Calculated properties

Q: What does DFT (r2SCAN) give for InTaO [Pmma]?
A: The atomic volume is 17.2 A^3/atom.

Q: What does DFT (r2SCAN) give for Ca4SnBi4 [P212121]?
A: The atomic volume is 32.7 A^3/atom.

Task: estimate the DFT (r2SCAN) result for V2Cr3Si [P-1].
Answer: atomic volume 12.5 A^3/atom

Q: What does r²SCAN+rVV10 give for ZnNiSb2S5 [P3m1]?
A: The atomic volume is 21.3 A^3/atom.

Task: estimate the r²SCAN+rVV10 result for AuSbS3 [P-1].
Answer: atomic volume 23.0 A^3/atom

Q: What does r²SCAN+rVV10 give for TcCCl7 [Amm2]?
A: The atomic volume is 28.5 A^3/atom.

Task: estimate the DFT (r2SCAN) result for ScGe3N5 [Pnma].
Answer: atomic volume 12.5 A^3/atom

Task: estimate the DFT (r2SCAN) result for Sr2ZnGeS5 [P4/nmm].
Answer: atomic volume 25.9 A^3/atom

Q: What does DFT (r2SCAN) give for Li14MgNi3N6 [P31m]?
A: The atomic volume is 10.9 A^3/atom.

Q: What does DFT (r2SCAN) give for Ru2WO6 [I41/amd]?
A: The atomic volume is 14.4 A^3/atom.

Q: What does DFT (r2SCAN) give for Sc7Ni3P3S5 [Pmm2]?
A: The atomic volume is 17.4 A^3/atom.

Q: What does DFT (r2SCAN) give for Co4Sn5 [C2/m]?
A: The atomic volume is 17.6 A^3/atom.

Task: estimate the DFT (r2SCAN) result for SrTh2H6 [P4/nmm].
Answer: atomic volume 14.1 A^3/atom

Measurements on BiSI (Pnma) find a volume of 29.62 Å³/atom (diffraction).
Task: estimate the r²SCAN+rVV10 result for BiSI [P3m1].
Answer: atomic volume 32.8 A^3/atom

Task: estimate the r²SCAN+rVV10 result for ZnSbCl7 [Fddd].
Answer: atomic volume 24.8 A^3/atom

In experiments on Rb2Sn2O3 (R-3m), the volume is 23.07 Å³/atom (diffraction).
Q: What does DFT (r2SCAN) give for Rb2Sn2O3 [R-3m]?
A: The atomic volume is 23.3 A^3/atom.

In the lab, PrB2O4Cl (P-1) shows a volume of 13.12 Å³/atom (diffraction).
Q: What does r²SCAN+rVV10 give for PrB2O4Cl [P-1]?
A: The atomic volume is 13.1 A^3/atom.

Q: What does DFT (r2SCAN) give for TiNb4Te2Se6 [P63/mmc]?
A: The atomic volume is 21.9 A^3/atom.

Task: estimate the DFT (r2SCAN) result for FeCo2Pd [P4/mmm].
Answer: atomic volume 12.3 A^3/atom

Task: estimate the DFT (r2SCAN) result for ZnTa2O5 [P-1].
Answer: atomic volume 12.2 A^3/atom

Q: What does DFT (r2SCAN) give for Nb3N4 [Cmcm]?
A: The atomic volume is 10.9 A^3/atom.

Task: estimate the DFT (r2SCAN) result for ordered Mg0.6Cd0.4O [P21/m].
Answer: atomic volume 11.0 A^3/atom

Task: estimate the DFT (r2SCAN) result for germanium nitride [P21/c].
Answer: atomic volume 10.3 A^3/atom

Task: estimate the r²SCAN+rVV10 result for La2S5 [Immm].
Answer: atomic volume 27.7 A^3/atom

Q: What does r²SCAN+U give for Ni3Sc2O6 [C2/m]?
A: The atomic volume is 10.6 A^3/atom.

Q: What does r²SCAN+U give for LuCuO3 [Pnma]?
A: The atomic volume is 10.5 A^3/atom.

Task: estimate the DFT (r2SCAN) result for CoNi2Ge2 [P21/m].
Answer: atomic volume 12.8 A^3/atom

Task: estimate the r²SCAN+rVV10 result for NiSnTe3 [P21/m].
Answer: atomic volume 26.8 A^3/atom

In experiments on Ba2ZnBi2 (Ibam), the volume is 36.96 Å³/atom (200 K, diffraction).
Q: What does DFT (r2SCAN) give for Ba2ZnBi2 [Pmmn] (without spin polarization)?
A: The atomic volume is 38.5 A^3/atom.

Q: What does DFT (r2SCAN) give for LiCa6Ni3O12 [R-3]?
A: The atomic volume is 11.1 A^3/atom.

In experiments on PbVO3 (P4mm), the volume is 13.53 Å³/atom (300 K, diffraction).
Task: estimate the DFT (r2SCAN) result for cubic PbVO3.
Answer: atomic volume 11.6 A^3/atom

Q: What does r²SCAN+U give for manganese tetrafluoride [I41md]?
A: The atomic volume is 11.4 A^3/atom.